Simulation summary

| formula | space group | case | theory | calculated energy gap [eV] | lab value |
|---|---|---|---|---|---|
| wurtzite CdO | P63mc | started as wurtzite | vdW-DF3-opt2 | 0.00 | CdO (Fm-3m): optical gap = 2.1 eV (mostly optical data, may exceed electronic gap) |
| face-centered cubic gold | - | +3% [001] uniaxial strain, lateral dimensions fixed | HISS | 0.00 | unstrained Au (Fm-3m): band gap = 0 eV (a metal, no gap) |
| orthorhombic barium lithium silver arsenide (Ba4Li3AgAs4) | Imm2, no. 44 | - | hybrid DFT (HSE06) | 1.31 | - |
| Gd2Si2O7 | C2/m | +1.5% biaxial strain in the (100) plane | DD-RSH-CAM | 8.17 | - |
| BaCu2GeS4 | P3121 | -0.8% biaxial strain in the (0001) plane | revPBE0 | 3.24 | unstrained BaCu2GeS4 (P3121): band gap = 2.49 eV (UV-vis diffuse reflectance) |
| rhombohedral NaScTiPbO6 | R3, no. 146 | - | hybrid DFT (HSE06) | 3.67 | - |
| rhombohedral Ti3Si4C7 | R3m, no. 160 | (10-10)-plane biaxial strain: -2% | optB86b-vdW | 0.80 | - |
| fluorite-type PtGa2 | Fm-3m, no. 225 | - | MS-B86bl | 0.00 | band gap = 0 eV (CaF2 type, a metal, no gap) |